DFT results

With SevenNet-0 (machine-learned potential), we obtain for a neutral interstitial N atom (Nᵢ) in IrCo₂Al₄ [No. 166] (relative to the pure elements, supercell of 28 atoms) a formation energy E_f of 0.88 eV. Calculations on the (110) surface plane of VMn₅Ga₄ [No. 123] (4.0-Å-thick slab) with LDA (remark: doubtful) yield a theoretical E_g of 0.00 eV. Calculations on I incorporated on the Te sublattice (ITe) (4-fold site) in Pd₃Te₄ [No. 12] (site fraction 1/16) with HSE yield a D(E) averaged from about 0.4 eV below to about 0.4 eV above E_F of 0.427 states/eV per atom. With r2SCAN+D3(BJ), we obtain for an ultrathin sheet of VSiTe [No. 129] (1 ML) a cleavage energy of 0.57 J m⁻². Calculations on a (101)-oriented film of Ta₄PtNi (≈8 Å thick, Ni → Co substitution at the outermost Ni sites) with HSE yield a work function φ of 4.36 eV. Calculations on a (100)-oriented film of ZrRh₂ (~11 Å thick) with BEEF-vdW yield a D(E) averaged from about 0.2 eV below to about 0.2 eV above E_F of 0.834 states/eV per atom. Calculations on the (11-20) surface of MgCdZn2Te4 [P3m1] (6.6 Å film) with r2SCAN+rVV10 yield an EA of 3.30 eV. With GGA-PBEsol, we obtain for Zn₂Sn₂PBi₃ [No. 5] a Bi–neighbour distance averaged over the 4 closest atoms of 2.818 Å. Calculations on Pd₅PtPb₁₄ [No. 107] with r²SCAN yield a crystallographic density D_x of 11.87 g/cm^3, a mean nearest-neighbour distance of 2.924 Å, a cell parameter a of 10.01 Å, a cell length c of 10.13 Å, a Pt–neighbour distance averaged over the 9 closest atoms of 2.992 Å and a Pd–neighbour distance averaged over the 9 closest atoms of 2.979 Å. With HSE03, we obtain for a sheet of ZrSe2 [P-6m2] (2 layers) an EA of 5.54 eV. Experimentally, ZrSe2 (P-3m1) has an electron affinity of 5.02 eV ((001) face, photoemission threshold minus known band gap). With HSEsol, we obtain for the (112̄0) surface plane of SrSnS₃ [No. 148] (6.8-Å-thick slab) an EA of 4.28 eV. Calculations on a neutral Co-on-B antisite in CeCo3B2 [P6/mmm] (36-atom cell, from the pure elements) with HSE (remark: doubtful: it includes the strain energy of another functional's geometry) yield a formation energy E_f of 2.58 eV.